DFT results

Crystal, Symmetry, System, lab value, Method, Remark, Result
MgSeO3, Pnma, -, -, HSE06, -, calculated width of the largest electronic gap close to EF 5.569 eV; calculated energy gap between occupied and unoccupied states 5.569 eV
tetragonal AuNi2Zr2, "P4/mbm, No. 127", -, -, r2SCAN, -, ΔHf -0.58 eV/atom
cubic Fe(111) slab, "Fm-3m, No. 225", 9.8 Å thick film, -, LDA, doubtful, max. atomic spin moment ms 0.000 μ_B
tetragonal Al3IrLa(100) slab, "I4mm, No. 107", 10.7 Å thick film, -, r2SCAN, -, ⟨dNN⟩ 2.608 angstrom; slab thickness between the outermost nuclei 8.955 angstrom; smallest interatomic separation 2.420 angstrom
orthorhombic Zn6Ca5Sr(100) slab, "Cmmm, No. 65", 7.8 Å thick film, -, r2SCAN, -, ⟨dNN⟩ 3.102 angstrom; slab thickness between the outermost nuclei 5.790 angstrom; smallest interatomic separation 2.981 angstrom
tetragonal VAgLiKO4, "I-4, No. 82", -, -, PBEsol, -, harmonic average of the effective mass of holes over crystal directions 3.806 m_e; mixing enthalpy with respect to I-42m KAg2VO4 and I-42m KLi2VO4 -16.22 meV atom⁻¹
Ti6In2O, Fm-3m, "(111) surface, 4.8 Å film", -, r2SCAN+rVV10, -, WF 4.65 eV
wurtzite CdS, P63mc, "Fe substituting for Cd, 1 in 18", "undoped CdS (wurtzite, P63mc): band gap = 2.5 eV (bulk)", r2SCAN0, doubtful, calculated width of the largest electronic gap close to EF 2.974 eV
Mg2SeTe, I-42d, "(110) surface, 8.8 Å film", -, r2SCAN+D4, -, conduction band minimum below the vacuum level 3.02 eV
4H-SiC, "P63mc, No. 186", "Re at the Si position (site 1 of 2), 1-in-16 replacement", "undoped SiC (4H, P63mc): band gap = 3.1 eV (298 K)", HSE06, -, calculated width of the largest electronic gap close to EF 0.975 eV; calculated energy gap between occupied and unoccupied states 0.000 eV; net magnetic moment of the simulation cell (spin only) 1 μ_B; max. atomic spin moment ms 0.569 μ_B
In3Ga3Al2As8, Cm, "Si substituting for Al (site 1 of 2), 1 in 6", -, PBEsol, -, unit-cell parameter a 7.138 angstrom; length of lattice vector b 4.130 angstrom; lattice constant c 26.97 angstrom; average nearest-neighbor distance at the 4-coordinate dopant site 2.429 angstrom; lattice volume change on a per-atom basis -0.009 %
Ti6N2O, P-31m, -, -, PBEsol, -, DOS near EF (about ±0.4 eV) 0.753 states/eV per atom
post-perovskite MgGeO3, Cmcm, "Au substituting for Mg, 1 in 6", "undoped MgGeO3 (Pbca): optical gap = 5.68 eV (polycrystal, 295 K, diffuse reflectance)", DD-RSH-CAM, -, calculated width of the largest electronic gap close to EF 4.096 eV; calculated energy gap between occupied and unoccupied states 4.096 eV; net magnetic moment of the simulation cell (spin only) 1 μ_B; max. atomic spin moment ms 0.585 μ_B
MnAu4Al2, I4/mmm, "neutral Mn interstitial, 28-atom cell", -, PBEsol, -, DOS near EF (about ±0.4 eV) 0.450 states/eV per atom; spin polarization P close to the Fermi level -6.89 %; net magnetic moment of the simulation cell (spin only) 3.968 μ_B; max. atomic spin moment ms 3.970 μ_B
Sc2VAsO8, I-4m2, -, -, r2SCAN, -, me* 1.84 m_e
SnSi9, I-4, "neutral Si interstitial, 30-atom cell, Sn-rich", -, HSE06, doubtful: it includes the strain energy of another functional's geometry, ΔEf 4.36 eV
hexagonal GaNi3Te2, "P63/mmc, No. 194", -, -, PBEsol+DMFT, -, highest long-lived on-site d-electron moment in the paramagnetic (PM) phase 0.087 μ_B; largest instantaneous d-electron local moment 0.998 μ_B; quasiparticle mass renormalisation 1.306
monoclinic ordered Na0.5Li0.5AuBr2, "P2/m, No. 10", -, -, HSE06, -, calculated band gap Eg 3.92 eV
hexagonal AuTa4SiC2, "P-6m2, No. 187", "Cu at the Au position, 1-in-4 replacement", -, OFR2, -, DOS near EF (about ±0.4 eV) 0.431 states/eV per atom
tetragonal InAuNi2, "P4/mmm, No. 123", "Cu at the Au position, 1-in-8 replacement", -, r2SCAN, "doubtful: the average over energy may be far from the value at the Fermi level itself, and can even change the other way", DOS near EF (about ±0.4 eV) 0.534 states/eV per atom
rhombohedral Al4RhYGe2(11-20) slab, "R-3m, No. 166", 6.1 Å thick film, -, r2SCAN, -, surface energy per unit area 1.37 J/m²
rhombohedral VTiO3, "R3c, No. 161", -, -, PBEsol, not the ground state; doubtful, cell volume per atom 9.8 Å³ per atom
monoclinic VW2Ta5C8, "Cm, No. 8", -, -, rMS-RPBEl, -, DOS near EF (about ±0.4 eV) 0.343 states/eV per atom
tetragonal Nb5Ta4(100) slab, "I4/mmm, No. 139", 19.7 Å thick film, -, SOGGA, -, WF 3.65 eV